DFT results

1. Ba2SmReO6 (space group #225): PBE (remark: 4f moments left out) largest site-resolved magnetic moment 0.73 Bohr magnetons, μ_0M_s 0.00 T, modulus of the electron spin polarization P(EF) 0.0 %, energy gain of the FM state over the most stable alternative spin configuration -92 meV per magnetic atom
2. defect chalcopyrite HgGa2Te4: r2SCAN ε_elec from r2SCAN 9.92
3. Rb4Pb9 (space group #107): PBE atomic volume 45.3 Å3/atom [lab value: Rb4Pb9 (P21/m): volume = 40.26 Å³/atom (diffraction)]
4. CsTlPb (space group #8), without spin polarization: r2SCAN crystallographic density Dx 6.61 g/cc, cohesive energy (E_coh) 2.07 eV atom⁻¹
5. Ni2AlSi (space group #26): PBE shear modulus μ 59.9 GPa, E 158 GPa
6. Pa2VO6 (space group #12), metal: Li, role: anode: r2SCAN mean discharge potential against lithium with a lower cut-off of 0.05 V 0.35 V, capacity for lithium uptake on discharge to 0.05 V 528 mAh/g, volumetric change when discharged against lithium to a 0.05 V cut-off 84 %
7. Lu3Ta2N6 (space group I4/mmm): r2SCAN calculated band-gap energy 0.00 eV
8. WO3 (space group #161): r2SCAN+rVV10 shear modulus μ 36 GPa, E 85 GPa
9. VMnSb (space group P4/nmm): r2SCAN atomic volume 18.2 Å3/atom
10. Li2MoO2F (space group Cmc21): r2SCAN+U largest site-resolved magnetic moment 1.64 Bohr magnetons, μ_0M_s 0.00 T, energy gain of the FM state over the most stable alternative spin configuration -372 meV per magnetic atom
11. ThCoIrSi2 (space group #129): r2SCAN heat of formation -0.91 eV atom⁻¹
12. Cs2PdH2 (space group #139): evGW0 calculated band-gap energy 2.63 eV